DFT-PBEsol run on La₂Pt₂Pd₄B (I4/mmm, No. 139), -2% isotropic strain within the (001) plane finished: volume = 17 Å³/atom
hybrid DFT (HSE06) run on Hf4Pt3Ag (Pm) finished: volume = 19 Å³/atom
GFN1-xTB (tight binding) run on cooperite (PtS), -1.5% isotropic strain within the (001) plane (remark: doubtful: it relaxed to a cell whose proportions differ from the given one's by over 8%) finished: volume = 18 Å³/atom; vs expt.: unstrained PtS (P42/mmc): volume 18.36 Å³/atom (diffraction)
DFT (LDA) run on Li5AsO5 (C2/m) finished: volume = 9 Å³/atom
DFT-PBEsol run on CuTeBiSe (R3m, No. 160) finished: volume = 30 Å³/atom
PET-OMAD-S (machine-learned potential) run on Cu₃Bi (R3̄m, No. 166) finished: volume = 15 Å³/atom
DFT (r2SCAN) run on Cs₂K₂HfS₄ (C222, No. 21) finished: volume = 45 Å³/atom
DFT-PBEsol run on orthorhombic perovskite KNbO₃ finished: volume = 13 Å³/atom; vs expt.: volume 12.94 Å³/atom (diffraction)
PET-OMAD-S (machine-learned potential) run on Zr₂CuAsP (P3m1, No. 156), under an applied pressure of 10 GPa finished: volume = 16 Å³/atom
MS0 run on CuMo₈ (I4/mmm, No. 139), [110] axis strained uniaxially by +1% finished: volume = 15 Å³/atom
DFT-PBEsol run on Na₂LiNiH₆ (Fm3̄m, No. 225), under an applied pressure of 3 GPa finished: volume = 8 Å³/atom
DFT (r2SCAN) run on Nb₇Ge (I4/mmm, No. 139), [110] axis strained uniaxially by -1.5% finished: volume = 18 Å³/atom
vdW-DF3-opt2 run on HfTe₂ (P6₃mc, No. 186) finished: volume = 30 Å³/atom
MACE-MPA-0 (machine-learned potential) run on Ta₂TiSiC₄ (P3m1, No. 156), ordered, space group P3m1, 10% unlike pairs finished: volume = 13 Å³/atom
BEEF-vdW run on YZnGa (P-6m2) finished: volume = 20 Å³/atom
hybrid DFT (HSE06) run on Rh₇Ag (Fm3̄m, No. 225), +1.2% isotropic strain within the (001) plane finished: volume = 14 Å³/atom